First-principles data

When monoclinic CuSr2F8 (#12) is calculated with DFT (PBEsol), the volume is 14.7 Å³ per atom.

We ran MACE-MPA-0 (machine-learned potential) on trigonal IrMo3 (#156) and found that its volume is 15.4 Å³ per atom.

We ran DFT (PBEsol) on cubic AlPtCoMn (#216) and found that its DOS near E_F (about ±0.2 eV) is 0.235 states/eV per atom, its Fermi-surface average of v_F is 6.914 10⁵ m/s, its spin polarization near E_F is 83.16 %, its modulus of rigidity (Hill average) is 84.12 GPa, its E_Hill is 221.8 GPa and its second-order elastic constant C11 is 264.4 GPa.

We ran DFT (PBEsol) on CrIr4Rh2Pd (P-4m2) and found that its lattice parameter a is 3.789 Å, its c-axis lattice parameter is 7.590 Å, its density is 17.27 g/cm^3 and its mean distance to the closest neighbouring atom is 2.643 Å.

When Ag3CuSe2 (Ibam) is calculated with DFT (PBEsol) (remark: doubtful: it relaxed to a cell whose proportions differ from the given one's by over 8%), the volume is 18.5 Å³ per atom.

When monoclinic Ni3Rh4 (#8) is calculated with r2SCAN meta-GGA (remark: doubtful: it includes the strain energy of another functional's geometry), the heat of formation is 0.04 eV per atom.

We ran rigid-ion Morse (force field) on MgGeO3 ilmenite (+1% uniaxial deformation along [0001], cell otherwise fixed) and found that its strain energy E_s is 0.927 meV/atom and its uniaxial tensile stress (negative in compression) is 2.943 GPa.

We ran r2SCAN+D3(BJ) on 6R-TaSe2 and found that its volume is 21.9 Å³ per atom. Experiment gives TaSe2 (P63/mmc) a volume of 21.75 Å³/atom (diffraction).

When LaV2O6 (C2/m) (+3% biaxial strain in the (010) plane) is calculated with HSE06 hybrid DFT, the maximum site-projected spin moment is 0.576 μ_B.

We ran r2SCAN+SOC on tetragonal Ag3CoTi4 (#123) and found that its magnetization M is 0.52 μ_B/atom.

When monoclinic Zn4Cd2SSe5 (#8) is calculated with r2SCANh, the theoretical direct band gap is 2.053 eV.

When tetragonal ordered Sn0.5Ge0.5Se2 (#112) is calculated with DFT (PBEsol), the volume is 28.2 Å³ per atom.

When monoclinic Pt5Fe (#12) (ε_biax = +1% in the (100) plane) is calculated with MEAM (force field), the strain energy E_s is 2.071 meV/atom and the mean in-plane normal stress in the tension-positive convention is 2.220 GPa.

When trigonal VMo3Se3Te5 (#156) (under 1.5 GPa pressure) is calculated with rev-vdW-DF2, the DOS near E_F (about ±0.4 eV) is 0.223 states/eV per atom, the spin polarization near E_F is -16.32 % and the maximum site-projected spin moment is 0.797 μ_B.

When monoclinic NbLaBa2O6 (#12) is calculated with DFT (PBEsol), the density is 6.332 g/cm^3, the mean distance to the closest neighbouring atom is 2.168 Å, the lattice parameter a is 10.43 Å, the lattice constant b is 6.037 Å, the c-axis lattice parameter is 6.130 Å and the conventional unit-cell parameter β is 125.0 degrees.

When V4CdO10 (Amm2) is calculated with DFT (PBEsol), the volume is 14.7 Å³ per atom.